- L10 AlTi: LDA volume 15 Å³ per atom
- orthorhombic As2Mg3PRbZn (Pmm2, No. 25): vdW-DF3-opt1 volume 24 Å³ per atom
- K2OsO2Br2Cl2 (Fmmm): HSE06 volume 27 Å³ per atom
- hexagonal yttrium gold germanide YAuGe (P63mc, No. 186): PBEsol volume 20 Å³ per atom [measured: volume 20.52 Å³/atom (diffraction)]
- triclinic ordered Zn0.25Cd0.75AsP (P1, No. 1): r2SCAN volume 23 Å³ per atom
- Sr3V2O8 (R-3m), -3% biaxial strain in the (10-10) plane: PET-MAD-S 1.6 (machine-learned potential) volume 14 Å³ per atom [measured: unstrained Sr3V2O8 (R-3m): volume 14.10 Å³/atom (diffraction)]
- trigonal Al2B6N5P3 (P3m1, No. 156): PBEsol volume 9 Å³ per atom
- monoclinic Cu2MgSSeSiTe2 (Cm, No. 8): rVV10+U volume 25 Å³ per atom
- tetragonal Hf-Ti-Al compound HfTi2Al4 (I4/mmm, No. 139): TM volume 17 Å³ per atom
- trigonal tin germanide SnGe2 (P-3m1, No. 164): PBEsol volume 27 Å³ per atom
- 1T-S2Ti, uniaxial strain ∥ [11-20]: +2%: LDA volume 18 Å³ per atom [measured: unstrained S2Ti (P-3m1): volume 18.96 Å³/atom (diffraction)]
- tetragonal Ta-Rh-Pt-Pd compound TaRhPtPd (I-4m2, No. 119): PBEsol volume 15 Å³ per atom
- tetragonal Hf-Nb-Ru-Zn compound HfNbRuZn (I4/mmm, No. 139): HISS volume 16 Å³ per atom
- rhombohedral Ir-Ni compound Ir4Ni (R-3m, No. 166), ε_biax = -1% in the (0001) plane: PET-OMat-S (machine-learned potential) volume 14 Å³ per atom
- monoclinic Ga2HgS2Se2 (C2, No. 5): PET-OMat-S (machine-learned potential) volume 25 Å³ per atom
- orthorhombic Nb-V-Pd compound NbVPd8 (Cmmm, No. 65): r2SCAN volume 15 Å³ per atom